With DFT (PBEsol), we obtain for Al6P5As (P3m1) (at 1 GPa) (remark: without LO-TO splitting) a maximum zone-center phonon frequency (no LO-TO splitting) of 478 cm^-1.
Calculations on Ga4NP2Sb (R3m) with SevenNet-l3i5 (machine-learned potential) (remark: without LO-TO splitting) yield a maximum zone-center phonon frequency (no LO-TO splitting) of 449 cm^-1.
Calculations on MoSi (P2₁3) with vdW-DF-C09 (remark: without LO-TO splitting) yield a maximum zone-center phonon frequency (no LO-TO splitting) of 445 cm^-1.
Calculations on InCu₂ (Cmcm) (at 2 GPa) with HSE06 hybrid DFT (remark: without LO-TO splitting) yield a maximum zone-center phonon frequency (no LO-TO splitting) of 209 cm^-1.
Calculations on wurtzite gallium(III) nitride (P6₃mc) (+2.25% shear strain between [1-100] and [11-20]) with GFN1-xTB (tight binding) (remark: without LO-TO splitting) yield a maximum zone-center phonon frequency (no LO-TO splitting) of 461 cm^-1. In the lab, unstrained GaN (P63mc) shows a highest zone-centre phonon of 692 cm⁻¹ (300 K, inelastic x-ray scattering).
Calculations on MgPbC₂O₆ (R-3) with r2SCAN meta-GGA (remark: without LO-TO splitting) yield a maximum zone-center phonon frequency (no LO-TO splitting) of 1441 cm^-1.
Calculations on GaSnCsF₆ (P1) with PET-MAD-S 1.6+D3(BJ) (machine-learned potential) (remark: doubtful: this method may have relaxed the cell to another structure than the given one; without LO-TO splitting) yield a maximum zone-center phonon frequency (no LO-TO splitting) of 567 cm^-1.
With HSE06 hybrid DFT, we obtain for Bi₂PbSrCs₂ (P-4m2) (remark: without LO-TO splitting) a maximum zone-center phonon frequency (no LO-TO splitting) of 124 cm^-1.
Calculations on Rb₃P (trirubidium phosphide) (P6₃/mmc) with DFT (PBEsol) (remark: without LO-TO splitting) yield a maximum zone-center phonon frequency (no LO-TO splitting) of 157 cm^-1.
Calculations on Cd₂Mg₄TeSe₅ (P1) (-1% uniaxial strain along [001]) with r2SCAN meta-GGA (remark: without LO-TO splitting) yield a maximum zone-center phonon frequency (no LO-TO splitting) of 297 cm^-1.
Calculations on Cr₂LaSi₂C (P4/mmm) (+0.5% uniaxial strain along [001]) with SevenNet-0 (machine-learned potential) (remark: without LO-TO splitting) yield a maximum zone-center phonon frequency (no LO-TO splitting) of 380 cm^-1.
With HSE06+D3, we obtain for GaSeCl (P2₁/m) (on the lattice of GaSCl) (remark: without LO-TO splitting) a maximum zone-center phonon frequency (no LO-TO splitting) of 432 cm^-1.
With HSE12s, we obtain for B2 iron monosilicide (+1% biaxial strain in the (110) plane) (remark: without LO-TO splitting) a maximum zone-center phonon frequency (no LO-TO splitting) of 346 cm^-1. Measurements on unstrained FeSi (cubic B20, P213) find a highest zone-centre phonon of 436 cm⁻¹ (Raman scattering).
Calculations on Ba₂Zn₂SiIn (P-6m2) with HSE06 hybrid DFT (remark: without LO-TO splitting) yield a maximum zone-center phonon frequency (no LO-TO splitting) of 231 cm^-1.
Calculations on AlB₃PAs₃ (Pm) with GFN1-xTB (tight binding) (remark: without LO-TO splitting) yield a maximum zone-center phonon frequency (no LO-TO splitting) of 683 cm^-1.
Calculations on V2Ir3Sn (P4/mmm) with MACE-MPA-0 (machine-learned potential) (remark: without LO-TO splitting) yield a maximum zone-center phonon frequency (no LO-TO splitting) of 266 cm^-1.
Calculations on Cd2MgSTe2 (Imm2) with DFT (PBEsol) (remark: without LO-TO splitting) yield a maximum zone-center phonon frequency (no LO-TO splitting) of 310 cm^-1.
Calculations on CrNbN (P4/nmm) (-2% uniaxial strain along [001]) with DFT (PBEsol) (remark: without LO-TO splitting) yield a maximum zone-center phonon frequency (no LO-TO splitting) of 628 cm^-1.
Calculations on GaAuZr₂ (Cmmm) with HSE06 hybrid DFT (remark: without LO-TO splitting) yield a maximum zone-center phonon frequency (no LO-TO splitting) of 233 cm^-1.
Calculations on RuTaWV (F-43m) with PET-OMAD-S (machine-learned potential) (remark: without LO-TO splitting) yield a maximum zone-center phonon frequency (no LO-TO splitting) of 228 cm^-1.
With rVV10, we obtain for Pt₂Ta₂HfS₁₀ (C2/m) (+1.5% biaxial strain in the (100) plane) (remark: without LO-TO splitting) a maximum zone-center phonon frequency (no LO-TO splitting) of 353 cm^-1.
With vdW-DF3-opt1, we obtain for LaNbO₄ (lanthanum orthoniobate) (F-43m) (remark: without LO-TO splitting) a maximum zone-center phonon frequency (no LO-TO splitting) of 919 cm^-1. In experiments on LaNbO4 (monoclinic fergusonite, C2/c), the highest zone-centre phonon is 803.4 cm⁻¹ (powder, 300 K, Raman spectroscopy).
Calculations on tetragonal AGS (-0.75% uniaxial strain along [001]) with HSE06 hybrid DFT (remark: without LO-TO splitting) yield a maximum zone-center phonon frequency (no LO-TO splitting) of 362 cm^-1. In experiments on unstrained AgGaS2 (I-42d), the highest zone-centre phonon is 368 cm⁻¹ (a transverse E mode).
With DFT (PBEsol), we obtain for SrS₂ (strontium disulfide) (I4/mcm) (remark: without LO-TO splitting) a maximum zone-center phonon frequency (no LO-TO splitting) of 476 cm^-1. In the lab, SrS2 (C2/c) shows a highest zone-centre phonon of 474 cm⁻¹ (nanostructure, Raman).